Computed values

[r2SCAN+rVV10] mercury selenide (Hg2Se5) [C2]: bulk modulus = 24 GPa
[GGA-PBEsol] B4 C2 Hf3 Mg1 [R-3m]: bulk modulus = 206 GPa
[r²SCAN] Be2 Se4 Si1 [I-42m]: bulk modulus = 56 GPa
[r²SCAN] tantalum antimonide (Ta7Sb) [F4_132]: bulk modulus = 194 GPa
[r²SCAN] B1 Pt8 Si3 [Cm]: bulk modulus = 229 GPa
[r²SCAN] Y2BeO4 [Pnma]: bulk modulus = 118 GPa
[GGA-PBEsol] ThPt4Si [P6/mmm]: bulk modulus = 209 GPa
[r2SCAN+rVV10] Ga3AlAs4 [P3m1]: bulk modulus = 75 GPa
[r²SCAN] titanium nickel silicide (Ti6Ni17Si7) [Fm-3m]: bulk modulus = 217 GPa
[r2SCAN+U] beta-MnTe2O5: bulk modulus = 59 GPa
[r2SCAN+rVV10] Si3B4O12 [P1]: bulk modulus = 24 GPa
[r²SCAN] Ag3 As1 S4 [Pmn2_1]: bulk modulus = 47 GPa
[r²SCAN] α-MoB2: bulk modulus = 314 GPa; vs experimental value: bulk modulus 317 GPa (powder, synchrotron XRD in a diamond anvil cell to 32.1 GPa)
[r²SCAN] barium nickel oxide (Ba2NiO4) [I4/mmm]: bulk modulus = 97 GPa
[r²SCAN] KNaNbOF5 [Pna21]: bulk modulus = 30 GPa
[r²SCAN] Al16SiAs15 [I-43m]: bulk modulus = 75 GPa
[r²SCAN] Mn2Fe3Ni3 [R3m]: bulk modulus = 159 GPa
[r2SCAN+U] hafnium tungsten oxide (HfW24O50) [P3]: bulk modulus = 246 GPa
[r²SCAN] sodium calcium iodide (NaCaI3) [R-3]: bulk modulus = 17 GPa
[r2SCAN+rVV10] barium aluminum antimonide (Ba3AlSb3) [Cmce]: bulk modulus = 35 GPa
[r²SCAN] vanadium manganese iron silicide (V2Mn3Fe4Si3) [Imm2]: bulk modulus = 252 GPa
[r²SCAN] MgInAlS4 [I-4]: bulk modulus = 40 GPa
[r²SCAN] Rb2HgGe [Cmcm]: bulk modulus = 16 GPa
[r2SCAN+rVV10] zirconium copper aluminum telluride (Zr5CuAlTe2) [Cmc2_1]: bulk modulus = 106 GPa